compound	space group	method	volume [Å3/atom]	expt.
CuCrTeO6	Pc	r2SCAN+U	10.4	-
CaLaGa	P6_3/mmc, hexagonal	r2SCAN+rVV10	28.4	-
Ag2GaBS4	I-4, tetragonal	r2SCAN	18.8	-
LiTi5Te10	P-1	r2SCAN+rVV10	26.7	-
ScCrGe2	Pbam, orthorhombic	r2SCAN	16.7	-
ordered Mg0.5Cd0.5Te0.25Se0.75	C2, monoclinic	r2SCAN	29.1	-
AgIn2SbTe2	Cm, monoclinic	r2SCAN+rVV10	34.1	-
Nb4NiBi2	I4/mcm, tetragonal	r2SCAN	19.9	-
CuMnCl3	R-3	r2SCAN+U+rVV10	20.9	-
Cu3Se2	P-42_1m, tetragonal	r2SCAN	17.3	volume = 17.56 Å³/atom (diffraction)
MnP-type palladium monosilicide	-	LDA	14.2	volume = 14.65 Å³/atom (diffraction)
SmAgO2	R-3m, rhombohedral	r2SCAN	17.7	-
Ba2CuO2Br	R-3m, rhombohedral	r2SCAN	26.1	volume = 25.94 Å³/atom (diffraction)
SrB4Se7	Pmn2_1, orthorhombic	r2SCAN	19.3	-
BaPd5Sb2	Immm, orthorhombic	r2SCAN	21.0	-
Zr2V2C3	C2/m, monoclinic	PBEsol	12.2	-